* CaZnHf2N4 (Pm, monoclinic): r²SCAN volume per atom 12.4 A^3/atom
* SRO (Pnma, orthorhombic): r²SCAN volume per atom 12.1 A^3/atom; vs experiment: volume 12.08 Å³/atom (diffraction)
* SnGe5Si (Cc, monoclinic): r²SCAN magnetic moment per atom 0.00 μB per atom
* Co5Pd3 (P4/nmm, tetragonal): r²SCAN (remark: the magnetic order is undecided) magnetic moment per atom 1.34 μB per atom
* Cr2Se2IBr (Pm, monoclinic): r2SCAN+rVV10 (remark: the magnetic order is undecided) magnetic moment per atom 1.00 μB per atom
* Ba3Ni2SeO9 (P3m1, trigonal): r2SCAN+U volumetric mass density 6.27 g/cc, ΔE vs. competing phases 40 meV per atom
* Ba2Fe3PdAs4 (Ibam, orthorhombic), double counting: fixed, bands: r2scan, kelvin: 600: r2SCAN+DMFT at 600 K with a fixed double counting, paramagnetic PM-state E_gap (DMFT) 0.0 eV, largest PM-state long-lived site magnetic moment along one axis calculated with DMFT 1.33 μ_B, largest equal-time local moment along one axis in DMFT 2.23 μ_B
* Ba3CaGeN4 (P-62c, hexagonal): r²SCAN magnetic moment per atom 0.00 μB per atom
* orthorhombic antiperovskite Ca3AsN: HSE calculated minimum vertical gap between the valence and conduction bands 1.70 eV, calculated band gap with SOC 1.66 eV
* MnFeB2 (111) (Amm2, orthorhombic): r²SCAN surface energy σ 2.30 J/m^2
* Sr2MnGeO6 (Fm-3m, cubic): HSE calculated minimum vertical gap between the valence and conduction bands 1.70 eV, calculated band gap with SOC 1.54 eV
* Ti4Mn6AlGe (R-3m, rhombohedral): r²SCAN elastic shear modulus 92 GPa, Young's modulus of elasticity 202 GPa
* YZrO2N (Ibca, orthorhombic): r²SCAN formation energy per atom -3.05 eV per atom
* LaFe4Si2 (P63/mmc, hexagonal): r²SCAN formation energy per atom -0.42 eV per atom
* Zn7Al2Sn2GeTe8 (P-4m2), (201) surface: r2SCAN+rVV10 (remark: may be polar) surface energy σ 0.58 J/m^2
* HfV2O5 (P21/c, monoclinic): r2SCAN+U (remark: the magnetic order is undecided) maximum atomic magnetic moment μ_max 1.46 μ_B, saturation magnetic polarisation Js 0.00 T, min(E_non-FM) − EFM -12 meV per magnetic atom
* sodium orthoniobate (I-43m, cubic): r²SCAN magnetic moment per atom 0.00 μB per atom
* TiMo4Co3 (R-3m, rhombohedral): r²SCAN bulk modulus 222 GPa
* GdZrO4 (Pbam, orthorhombic): r2SCAN+rVV10 volume per atom 11.7 A^3/atom
* Th8PaNi18Ir27 (Amm2, orthorhombic): r²SCAN calculated bandgap energy 0.00 eV
* Cs2SrFe12O20 (Fm-3, cubic): r2SCAN+U, by a search for non-collinear orders net magnetic moment (non-collinear calculation) 0.00 μB per formula unit
* GeIrO3 (P-1, triclinic): r²SCAN (remark: the magnetic order is undecided) maximum atomic magnetic moment μ_max 0.07 μ_B, saturation magnetic polarisation Js 0.00 T, magnitude of the spin polarisation of the Fermi-level density of states 2 %, min(E_non-FM) − EFM 0.0 meV per magnetic atom
* NaLi2B3C3 (Pnma), (100) surface: r²SCAN (remark: may be polar) surface energy σ 1.73 J/m^2
* PrH3 (C2/m): GGA-PBEsol formation energy per atom -0.59 eV per atom